PrSn2 (Cmmm); r²SCAN, for the best-conducting or the mean polarisation (remark: above a zero of ε1 at 1.18 eV that is too damped to count); lowest plasmon energy for the most conductive or the average polarisation: 13.40 eV
orthorhombic Fe3Zn (Cmmm); r²SCAN; volume: 12.2 Å³/atom
monoclinic Sr2VO(PO4)2 (Cc); r²SCAN+U; volume: 12.1 Å³/atom
fergusonite LuNbO4 (C2/c); r²SCAN; maximum directional lattice thermal conductivity at 300 K from the Boltzmann transport equation with r2SCAN: 5.56 W/(m K)
orthorhombic Sc3Cu4Si4(011) slab (Immm); GGA-PBEsol; work function φ: 4.09 eV
DyAgSe2 (I41md); r²SCANh (remark: 4f levels left out); calculated minimum vertical gap between the valence and conduction bands: 2.66 eV; calculated band gap including spin-orbit coupling: 1.55 eV
tetragonal MnAu8 (I4/mmm); r²SCAN+rVV10, from the optical spectrum; Drude plasma frequency: 6.08 eV
mullite-type Bi2Ga4O9; r²SCANh; static dielectric constant: 17.6
Nd4Cu2O7 (C2/m), (001) surface; r²SCAN+U+rVV10; surface energy γ: 1.17 J/m^2
LuSbO4 (P21/c); TASK; calculated direct–fundamental bandgap difference (TASK): 0.06 eV
orthorhombic NdFe5Ga7 (Imm2); r²SCAN+DMFT at 600 K with a fixed double counting, paramagnetic, with an assumed rate for phonons; electrical resistivity at 600 K from dynamical mean-field theory: 154 micro-ohm cm; paramagnetic DMFT Seebeck coefficient at 600 K: -8 uV/K
NbVCr (Imma); r²SCAN (remark: the magnetic order is undecided); magnetic moment per atom: 0.00 μ_B/atom
orthorhombic Ag3TeSe4 (Cmmm), wavelength: 633, thickness: 10; PBEsol, for the best-conducting or the mean polarisation (remark: above a zero of ε1 at 3.40 eV that is too damped to count); lowest plasmon energy for the most conductive or the average polarisation: 16.02 eV
orthorhombic MgSeO3 (Pnma); HSE; calculated minimum vertical gap between the valence and conduction bands: 5.92 eV
rhombohedral ordered Hf0.5Zr0.5N (R-3m); r²SCAN, from the Fermi surface; ⟨ħω_p⟩: 7.79 eV
Cr3Si-type Nb3Sb(111) slab; r²SCAN; work function φ: 3.81 eV
trigonal Sr3Si6O9N4 (P3); r²SCAN; magnetic moment per atom: 0.00 μ_B/atom
monoclinic BiInO4 (P2_1/c); r²SCAN; E_form: -1.30 eV per atom
monoclinic Zn3Ta2O8 (C2/c); r²SCAN; static dielectric constant: 13.9
GaPO4 (C2221); r²SCAN; calculated electronic band gap: 5.30 eV; vs experimental value: GaPO4 (P3121): band gap 7.1 eV
beta-PbO; HSE; calculated electronic band gap: 2.96 eV; vs experimental value: band gap 2.8 eV (massicot (β), approximate value)
rhombohedral RbCd4As3 (R-3m); r²SCAN+rVV10; E_form: -0.34 eV per atom
orthorhombic Ti4AlC2 (Cmcm); r²SCAN, quasi-harmonic to first order; r²SCAN orientation-averaged coefficient of linear thermal expansion at 300 K: 6.5 ×10⁻⁶ K⁻¹; r²SCAN mean coefficient of linear thermal expansion (CLTE) between 300 and 1000 K: 7.77 ×10⁻⁶ K⁻¹; r2SCAN-calculated mean Grüneisen constant at 300 K: 1.29; constant-volume thermal pressure coefficient at 300 K from the r2SCAN functional: 3.22 MPa/K
monoclinic SnIrSe (P2_1/c); AMSET (on HSE06's bands); μn (photodiode): 16.1 cm²/Vs; hole drift mobility in the photodiode: 262.7 cm²/Vs
hexagonal HfBeSi (P6_3/mmc); r²SCAN+rVV10; magnetic moment per atom: 0.00 μ_B/atom
gamma-Ca2SiO4(100) slab; r²SCAN; IP: 4.55 eV
cubic Dy2O3 (Ia-3); r²SCAN+rVV10; incompressibility: 160 GPa; vs experimental value: bulk modulus 150.62 GPa (Mn2O3 type, polycrystal, 298 K, adiabatic, resonance)
Y2MgN (Cmcm); r²SCAN; volume: 21.3 Å³/atom
monoclinic YCBr (C2/m); optB86b-vdW; magnetic moment per atom: 0.00 μ_B/atom
monoclinic Ho2O2(SO4) (C2/c), element: O, site: O3; BSE on r²SCAN; energy of the first O K-edge peak below the conduction band minimum (BSE): 1.1 eV; oxygen K-edge XANES linear dichroic signal: 1.04 Mb
hexagonal Y10Ga3Bi3 (P-62m); r²SCAN; mass per unit volume: 6.43 g cm⁻³; decomposition energy (negative if stable): 18 meV/atom; cohesive energy per atom: 4.29 eV per atom; DOS at EF: 0.46 per eV per atom
NbSe2I2 (C2/m); r²SCAN+rVV10; magnetic moment per atom: 0.00 μ_B/atom